Computed values

1. ordered W$_{0.5}$Mo$_{0.5}$SSe [R3m]: vdW-DF-cx calculated smallest direct gap 1.426 eV; vs measured: W0.5Mo0.5SSe (alloy, P63/mmc): optical gap 1.74 eV (nanostructure, UV-Vis absorbance)
2. Al$_{4}$B$_{2}$N$_{2}$As$_{3}$P [P1], under 15 GPa: TASK calculated smallest direct gap 0.492 eV